First-principles data

We ran PET-OMat-S (machine-learned potential) on Fe4CoPd2Ni (space group #99) and found that its c44 is 98.90 GPa, its Poisson's ratio νH in the Hill approximation is 0.298, its longitudinal sound velocity vl (polycrystalline) is 5.050 km s⁻¹, its vt (polycrystal) is 2.711 km s⁻¹ and its elastic-constant Debye temperature TD is 387.2 K. We ran HSE06 on a Si atom occupying an As lattice site (SiAs) (site 1 of 2) in Ga4As3Sb (space group #20) (1/12 substitution) and found that its calculated largest energy gap near the Fermi level is 0.769 eV and its calculated highest occupied to lowest unoccupied eigenvalue gap is 0.000 eV. Experimentally, GaAs0.75Sb0.25 (alloy, F-43m) has a band gap of 1.08 eV (film, 300 K, photoemission). When In2AlAs3 (space group #164) is calculated with PBEsol, the electronic DOS in a window of about ±0.2 eV centered on the Fermi energy is 0.496 states/eV per atom, the GH is 24.50 GPa, the Young's modulus (Voigt–Reuss–Hill average) is 66.35 GPa, the c11 is 109.1 GPa, the c12 is 54.91 GPa and the c13 is 64.58 GPa. We ran LDA on the Ba2PdPH (010) surface (space group #11) (t_film = 8.8 Å) (remark: doubtful: it includes the strain energy of another functional's geometry) and found that its surface energy γ is 0.70 J m-2. When a Mn atom occupying a Mg lattice site (MnMg) in orthorhombic MgGeN2 (1/8 substitution) is calculated with r2SCAN, the lattice parameter along the a axis is 5.497 Å, the lattice parameter b is 6.611 Å, the c-axis lattice parameter is 5.182 Å, the average distance from the dopant site to its 4 nearest neighbors is 2.109 Å and the change in cell volume per atom is 0.273 %. When a thin film exposing the (110) face of Zr2MnRh (roughly 11 angstroms thick) is calculated with r2SCAN, the electronic DOS in a window of about ±0.2 eV centered on the Fermi energy is 0.729 states/eV per atom, the near-EF spin polarization is -27.27 % and the largest on-site spin moment is 3.505 Bohr magnetons. When a Mg atom occupying an Al lattice site (MgAl) in Pt3Al (space group #140) (1/8 substitution) is calculated with HSE12s, the electronic DOS in a window of about ±0.4 eV centered on the Fermi energy is 0.438 states/eV per atom. We ran r2SCAN+rVV10 on ZrCoC (space group #189) and found that its calculated E_gap is 0.00 eV. We ran BEEF-vdW on a neutral Rb vacancy (VRb) in Cs2RbGaF6 (space group #225) (periodic cell with 40 atoms) and found that its total magnetic moment per cell is 1 Bohr magnetons and its largest on-site spin moment is 0.061 Bohr magnetons. When the BaIrO3 (10-10) surface (space group #186) (t_film = 4.9 Å) is calculated with HSE06 (remark: doubtful: it includes the strain energy of another functional's geometry), the surface energy γ is 0.46 J m-2. We ran HSE06 on a neutral La antisite on the Pd site (LaPd) (site 1 of 3) in La2PtPd5 (space group #55) (periodic cell with 32 atoms) and found that its electronic DOS in a window of about ±0.4 eV centered on the Fermi energy is 0.214 states/eV per atom. We ran r2SCAN+rVV10 on a Pt atom occupying a B lattice site (PtB) in chalcopyrite CuBS2 (1/8 substitution) and found that its calculated largest energy gap near the Fermi level is 1.326 eV and its calculated highest occupied to lowest unoccupied eigenvalue gap is 0.078 eV. As measured, undoped CuBS2 (I-42d) has a band gap of 3.61 eV (powder, UV-Vis diffuse reflectance). When a 2D sheet of Nb2AgF12 (space group #2) (1L) is calculated with r2SCAN-L, the work function φ is 8.40 eV. We ran r2SCAN on the (010) surface of M-type GdTaO4 (space group C2/c) (16.5 Å film) and found that its surface energy γ is 1.43 J m-2. When BaAu4As2 (space group #12) is calculated with r2SCAN, the lattice parameter along the a axis is 9.083 Å, the lattice parameter b is 6.744 Å, the c-axis lattice parameter is 6.414 Å, the ρ_calc is 10.31 g/cm³, the average nearest-neighbor distance ⟨dNN⟩ is 2.623 Å and the lattice angle β of the conventional cell is 118.2 deg. When a (10-10) film of Y3PTe2 (about 11 Å thick (on the ordered crystal's own axes)) is calculated with HSE06, the electronic DOS in a window of about ±0.2 eV centered on the Fermi energy is 0.444 states/eV per atom. We ran rVV10 on a 2D sheet of Sb2SSeI2 (space group #6) (1L) and found that its effective mass of electrons is 0.31 mₑ. We ran r2SCAN on the (110) surface of MnPd4Cu4 (space group I4/mmm) (11.1 Å film) and found that its calculated E_gap is 0.00 eV. We ran PBEsol on Ga5NP4 (space group Imm2) and found that its atomic volume is 18.1 Å3/atom. We ran DD-RSH-CAM on a Se atom occupying an O lattice site (SeO) (site 1 of 2) in MgY2HfO6 (space group #146) (1/24 substitution) and found that its calculated largest energy gap near the Fermi level is 6.390 eV and its calculated highest occupied to lowest unoccupied eigenvalue gap is 6.390 eV. When a neutral N vacancy (VN) (next to 2 Hf, 2 Ti and 2 Zr) in Hf3Zr3Ti2N8 (space group #8) (relative to the pure elements, supercell of 48 atoms) is calculated with HSE06 (remark: doubtful: it includes the strain energy of another functional's geometry), the E_form is 3.15 eV. We ran HSE06 on the La2Ni2Ga (100) surface (space group #127) (t_film = 10.8 Å) and found that its calculated E_gap is 0.00 eV. When Hf2AgPdCu2 (space group #139) is calculated with MACE-MPA-0 (machine-learned potential), the ΔEf is -0.30 eV/atom. When vysotskite (PdS) (space group P42/m) is calculated with r2SCAN0, the calculated largest energy gap near the Fermi level is 1.646 eV and the calculated highest occupied to lowest unoccupied eigenvalue gap is 1.646 eV. Experiment gives it a band gap of 1.6 eV (approximate, n-type).